Calculated properties

## tetragonal TiTaRuAl (No. 99)
SCAN results
remark: doubtful: it includes the strain energy of another functional's geometry
formation energy: -0.39 eV per atom

## tetragonal CdHgSTe (No. 123)
SevenNet-0 (machine-learned potential) results
volume: 25.8 Å³ per atom

## rhombohedral Li2NbOsO6 (No. 146), (0001) biaxial strain, ε = -2.4%
WC results
net magnetic moment: 0.21 μB per atom

## zinc-blende ZnO
PET-OMat-S (machine-learned potential) results
shear modulus (Hill average): 41.21 GPa
Young's modulus (Hill average): 111.7 GPa
elastic constant C11: 156.9 GPa
elastic constant C12: 113.7 GPa
elastic constant C44: 63.38 GPa
Poisson's ratio (Hill average): 0.355
experiment: ZnO (P63mc): shear modulus = 45.6 GPa (polycrystal, 298 K, density 5700 kg/m3, read from graph), Young's modulus = 119 GPa (ceramic, 298 K, 0.5% porosity); ZnO (zincite, P63mc): Poisson's ratio = 0.357

## trigonal Al2PAs (No. 156), (0001) biaxial strain, ε = +2%
r2SCAN meta-GGA results
energy relative to the unstrained cell: 9.808 meV/atom
mean in-plane stress, positive in tension: 3.512 GPa

## orthorhombic ZrV4N5 (No. 71), +2.4% uniaxial deformation along [100]
GFN1-xTB (tight binding) results
volume: 8.7 Å³ per atom

## rhombohedral InAl4Sb5 (No. 160)
DFT (PBEsol) results
formation energy: -0.09 eV per atom

## orthorhombic Y2Sc2InGa2N7 (No. 44), (010) biaxial strain, ε = +1%
DFT (PBEsol) results
hole mass (harmonic mean over directions): 0.439 m_e
energy relative to the unstrained cell: 2.781 meV/atom
mean in-plane stress, positive in tension: 3.666 GPa

## moissanite-6H (SiC)
MACE-MPA-0 (machine-learned potential) results
remark: doubtful: it includes the strain energy of another functional's geometry
energy relative to the P3m1 structure: -786.0 meV/atom

## monoclinic In2Al2N3As (No. 8), +1.2% uniaxial deformation along [010]
PET-OMAD-S (machine-learned potential) results
volume: 15.3 Å³ per atom

## tetragonal CoPdPt2Ge2Si2 (No. 107), (001) biaxial strain, ε = +1.5%
DFT (PBE) results
density of states within about 0.2 eV of the Fermi level: 0.219 states/eV per atom

## hexagonal ZnSe (No. 181)
DFT (PBE) results
remark: without LO-TO splitting
highest zone-center phonon frequency: 218 cm⁻¹
experiment: ZnSe (zincblende, F-43m): highest zone-centre phonon = 207 cm⁻¹ (Raman scattering)